First-principles data

| crystal | symmetry | case | method | remark | result | experiment |
|---|---|---|---|---|---|---|
| Li₆In₃Sn | P2₁/m, no. 11 | (101) surface | r²SCAN | - | surface formation energy 0.5 J/m^2 | - |
| orthorhombic lanthanum scandate | - | - | an optimally tuned hybrid with spin-orbit coupling | - | calculated bandgap energy 6.4 eV | band gap = 6.0 eV (onset of optical conductivity) |
| SnGe₇Te₈ | R3m, no. 160 | - | r²SCAN+rVV10 | - | static relative permittivity 83 | - |
| KGaTe | Imma, no. 74 | - | HSE | - | calculated bandgap energy 0.0 eV | - |
| 10H-zinc sulfide | - | - | Boltzmann equation in the hybrid HSE06 | - | HSE06 BTE fraction of phonon thermal conductivity arising from intermode tunneling at room temperature 1.70 %; lattice thermal conductivity anisotropy ratio κ_max/κ_min at room temperature (BTE, HSE06) 1.34; smallest eigenvalue of κ_lat (HSE06, phonon BTE, T = 300 K) 22.40 W m-1 K-1; average phonon linewidth as a percentage of frequency at room temperature from a BTE calculation at the HSE06 level 1.92 %; average lattice thermal conductivity at room temperature from the Boltzmann transport equation (HSE06) 27.42 W m-1 K-1; isotropically averaged κph for 20 nm grains at room temperature at the HSE06 level 3.8 W m-1 K-1 | ZnS (phase not stated): thermal conductivity = 0.27 W/(cm K), or 27 W/(m K) (300 K, pulse method) |
| KMnPO₄ (potassium manganese phosphate) | P1̄, no. 2 | - | Boltzmann equation in r²SCAN+U | - | mean fractional linewidth ⟨Γ/ω⟩ at room temperature from the r2SCAN+U phonon Boltzmann equation 15.8 % | - |
| Ag₃PS₄ (silver thiophosphate) | Pmn2₁, no. 31 | - | HSE06 with spin-orbit coupling where it matters, averaged at 300 K, over all directions | - | avg. mh* at the HSE06 level 1.00 m₀ | - |
| Hg4Se3S | P-4m2 | - | r²SCAN+rVV10 | only rough, in a semimetal | second-highest principal plasma energy divided by the highest 1 | - |
| NiAsO₃ | P1, no. 1 | - | HSE | - | calculated minimum vertical gap between the valence and conduction bands 4.40 eV | - |
| NiV₁₁O₁₈ | P1, no. 1 | - | r²SCAN | - | hyperbolic bandwidth 0.00 eV; CIELAB chroma 12; lightness index L* 43; a* (redness/greenness) 5; CIELAB b* -11; minimum principal-axis plasma energy ħω_p,min 0.37 eV | - |
| Sc₃RuB₇ | Cmcm, no. 63 | - | r²SCAN | - | magnetic moment per atom 0.0 μB per atom | - |
| wadsleyite (magnesium orthosilicate) | - | element: O | r²SCAN, with a core hole | - | mean O 1s core-level binding energy from core-hole calculations 529.13 eV; span of 1s XPS binding energies over all oxygen sites 2.56 eV | - |
| CBr₃F (tribromofluoromethane) | Pnma, no. 62 | (110) surface | r²SCAN+rVV10 | - | surface formation energy 0.1 J/m^2 | - |
| InAsS₃ | Cmc2₁, no. 36 | gap: own, wavelength: 1064, thickness: 500 | r²SCAN with independent particles and HSEsol's gap, at 1064 nm | - | sub-direct-gap refractive index n(1064 nm) 3.195; optical birefringence at λ = 1064 nm (provided ħω is below the direct bandgap) 0.343 | - |
| Li₂BeSiS₄ | I4̄, no. 82 | - | r²SCAN | - | magnetic moment per atom 0.0 μB per atom | - |
| hexagonal monocalcium aluminate | - | (112̄0) surface | r²SCAN | - | surface formation energy 1.6 J/m^2 | - |
| Ta₆Mo₅Pt | Immm, no. 71 | - | r²SCAN | - | theoretical density 14.68 g/cm³; decomposition energy (negative if stable) -28 meV/atom; cohesive energy per atom 7.11 eV per atom; density of states at the Fermi level 0.45 per eV per atom | - |
| Hf2NbMn8Al | P3m1 | - | r²SCAN+DMFT at 600 K with a fixed double counting, paramagnetic, from the conductivity under 0.5 eV | - | DMFT plasma frequency from the optical conductivity below 0.5 eV 4.16 eV | - |
| LaSbTe | Pnma, no. 62 | - | HSE | - | calculated minimum vertical gap between the valence and conduction bands 0.83 eV | - |
| Zn₂BeO₃ | Cmc2₁, no. 36 | (010) surface | r²SCAN+rVV10 | - | valence band maximum below the vacuum level 6.4 eV | - |
| Ga4SnO7 | Pmn21 | - | Boltzmann equation in the hybrid HSE06 | - | HSE06 BTE fraction of phonon thermal conductivity arising from intermode tunneling at room temperature 7.06 %; lattice thermal conductivity anisotropy ratio κ_max/κ_min at room temperature (BTE, HSE06) 1.17; phonon thermal conductivity κph at room temperature in the direction of poorest heat conduction, calculated with HSE06 3.79 W m-1 K-1; average phonon linewidth as a percentage of frequency at room temperature from a BTE calculation at the HSE06 level 1.63 %; average lattice thermal conductivity at room temperature from the Boltzmann transport equation (HSE06) 4.18 W m-1 K-1 | - |
| indium monotelluride-II | - | - | isotropic Eliashberg theory in r²SCAN | - | isotropic Eliashberg Tc (r2SCAN) 3.3 K | superconducting temperature = 3.51 K (by magnetisation, on a polycrystal) |
| MnP-type NiSi | Pnma | - | phonons alone in r²SCAN, at 300 K | - | electronic mean free path ℓ at room temperature from r²SCAN, with any spin–orbit coupling correction included 14.6 nm; ρph(300 K) from r2SCAN with any SOC correction 9.13 μΩ·cm | - |
| RbF₃ | P2₁2₁2₁, no. 19 | - | r²SCAN | - | enthalpy of formation -1.6 eV per atom | - |